Computed values

Task: estimate the PBEsol result for Cu2MgSiS3Se (space group Cm, monoclinic).
Answer: calculated smallest direct gap 1.416 eV

Task: estimate the GW (G0W0@r2SCAN) result for MgCaSrSe3 (space group C2/c, monoclinic).
Answer: calculated smallest direct gap 3.761 eV

Task: estimate the GW (G0W0@HSE06) result for K2BaMgP2 (space group P-4m2).
Answer: calculated smallest direct gap 1.557 eV

Task: estimate the r2SCAN result for Al2GaN3 (space group Imm2, orthorhombic) (+1% biaxial strain in the (001) plane).
Answer: calculated smallest direct gap 3.781 eV
Measurements on Al2GaN3 (alloy, P63mc) find a band gap of 4.87 eV (film, optical transmittance and reflectance).

Task: estimate the HISS result for Ta2AgLiO6 (space group R3, rhombohedral).
Answer: calculated smallest direct gap 4.662 eV

Q: What does DD-r2SCANH give for In2GaRbCl6 (space group R3, rhombohedral)?
A: The calculated smallest direct gap is 5.056 eV.

Task: estimate the HSE06 result for LaYO3 (space group P3m1) (-1.5% biaxial strain in the (0001) plane).
Answer: calculated smallest direct gap 5.994 eV

Task: estimate the PBE0 result for Li3PSe4 (space group I-42m).
Answer: calculated smallest direct gap 3.753 eV

Task: estimate the HSE06 result for Na2S (space group P42/mnm, tetragonal).
Answer: calculated smallest direct gap 2.824 eV

Task: estimate the vdW-DF-C09 result for Ga2B4As3Sb3 (space group P3m1, trigonal).
Answer: calculated smallest direct gap 0.300 eV

Q: What does HSE06 give for Fr4Au4Se3S (space group Imm2) (at 1.5 GPa)?
A: The calculated smallest direct gap is 2.759 eV.

Task: estimate the HSE06+D3(BJ) result for Al3Ga5TeSe7 (space group P3m1, trigonal) (-0.75% biaxial strain in the (0001) plane).
Answer: calculated smallest direct gap 1.510 eV, energy relative to the unstrained cell 1.074 meV/atom and mean in-plane stress, positive in tension -0.958 GPa

Task: estimate the B3LYP result for WSSe (space group R3m, rhombohedral) (+1.5% biaxial strain in the (0001) plane, other dimensions held).
Answer: calculated smallest direct gap 2.466 eV
In experiments on WSSe (alloy, P63/mmc), the optical gap is 1.77 eV (1 layer, micro-photoluminescence peak).

Task: estimate the GW (G0W0@HSE06) result for C2Cl4S2 (space group P21/c, monoclinic) (at 1.5 GPa).
Answer: calculated smallest direct gap 5.578 eV

Q: What does PBEsol give for ZnHgSeS (space group Cc, monoclinic) (+1.2% uniaxial strain along [010])?
A: The calculated smallest direct gap is 0.187 eV.

Task: estimate the HSE06 result for Mg4SSeTe2 (space group Amm2).
Answer: calculated smallest direct gap 2.671 eV